Task: estimate the r2SCAN result for alpha-cristobalite silicon(IV) oxide.
Answer: isotropic shear modulus μ (Hill approximation) 42.23 GPa, E_VRH 63.85 GPa, c11 56.31 GPa, c12 5.44 GPa and c13 -9.28 GPa
Experimentally, SiO2 (P41212) has a shear modulus of 39.1 GPa (α-cristobalite, 298 K, Voigt-Reuss-Hill average), a Young's modulus of 65 GPa (low cristobalite, 296 K), a C11 of 59.4 GPa (single crystal, Brillouin scattering), a C12 of 3.8 GPa (single crystal, Brillouin scattering) and a C13 of -4.4 GPa (single crystal, Brillouin scattering).

Q: What does rVV10 give for TaMoSe2Te2 (P3m1) (biaxially strained by +0.8% in the (0001) plane) (remark: without LO-TO splitting)?
A: The highest-frequency Γ mode without LO–TO splitting is 288 cm^-1.

Q: What does r2SCAN give for rutile-type ruthenia (uniaxial strain ∥ [100]: +1.5%, transverse dimensions constant)?
A: The electrical resistivity at 300 K is 35 micro-ohm cm.
When unstrained RuO2 (P42/mnm) is measured, the resistivity is 50 μΩ cm.

Task: estimate the SG4 result for cubic perovskite BaMoO3 (Pm-3m) ([111] axis strained uniaxially by -2%) (remark: without LO-TO splitting).
Answer: highest-frequency Γ mode without LO–TO splitting 575 cm^-1

Task: estimate the HSE06 result for FeGeN2 (P63/mmc).
Answer: lowest optical-branch frequency at the BZ center (negative for an imaginary mode) 63.39 cm^-1

Q: What does LDA give for Cd8S7O (P3m1) (remark: doubtful: it includes the strain energy of another functional's geometry)?
A: The formation energy is -0.7 eV/atom.

Q: What does PBEsol give for InAl2B2N5 (Imm2) (-3% uniaxial strain along [001])?
A: The theoretical minimum direct energy gap is 2.313 eV.

Task: estimate the PBEsol result for Ba2Sb (I4/mmm) ([110] axis strained uniaxially by -1.5%).
Answer: V/N 41 Å³ per atom

Q: What does PET-OMat-S (machine-learned potential) give for CaNi4O8 (R-3m) ([0001] axis strained uniaxially by -1%)?
A: The lowest optical-branch frequency at the BZ center (negative for an imaginary mode) is 124.4 cm^-1.

Task: estimate the r²SCAN+D3(BJ) result for CsNbCl6 (caesium hexachloroniobate(V)) (R-3m).
Answer: electron band mass 1.10 m₀

Task: estimate the PBEsol result for Zr3NbGa2C2 (P3m1).
Answer: V/N 16 Å³ per atom

Task: estimate the PBEsol result for Mo2IrRh (I4/mmm).
Answer: V/N 14 Å³ per atom